First-principles data

With HSE06, we obtain for a neutral Si vacancy (VSi) (site 2 of 3) in triclinic Sn₂Si₅CGe₆ (P1, no. 1) (42-atom host supercell, chemical potentials taken from the elemental phases) (remark: doubtful: it includes the strain energy of another functional's geometry) a ΔE_f of 2.8 eV.
Experiment gives undoped MgSiP2 (chalcopyrite, I-42d) a band gap of 2.34 eV (UV-vis-NIR transmittance). With BEEF-vdW, we obtain for Sb on the Mg site (SbMg) in chalcopyrite MgSiP₂ (I4̄2d, no. 122) (substitution level 1/16) (remark: doubtful: the moment doesn't fit the electron count, so bands are partly filled on this k-mesh) a calculated max. energy gap near E_F of 0.443 eV and a calculated gap between the highest occupied and lowest unoccupied levels of 0.000 eV.